As measured, unstrained CuGaO2 (R-3m) has a band gap of 2.55 eV (powder, optical absorption). Within PBEsol, delafossite copper gallium oxide (shear strain of +3.38% between the [11̄00] and [0001] directions) is found to have a computed band gap of 0.9 eV.
monoclinic Ta₂YLaO₈ [P2, #3] (shear strain of +3.6% between the [010] and [001] directions) was studied in r2SCAN, where its energy relative to the unstrained cell equals 3.443 meV/atom and its shear stress equals 2.328 GPa.
Within MACE-MPA-0 (machine-learned potential), ZrFeBC [P4/nmm] (remark: not the ground state) is found to have an elastic constant C44 of 78.17 GPa, a Poisson's ratio (Hill average) of 0.284, a longitudinal speed of sound in a polycrystal of 6.912 km/s, a transverse speed of sound in a polycrystal of 3.796 km/s and an elastic Debye temperature of 568.0 K.
Experiment gives Cr2B3 (Cmcm) a volume of 8.10 Å³/atom (diffraction). Within PBEsol, orthorhombic Cr₂B₃ [Cmcm, #63] is found to have a volume of 8 Å³/atom.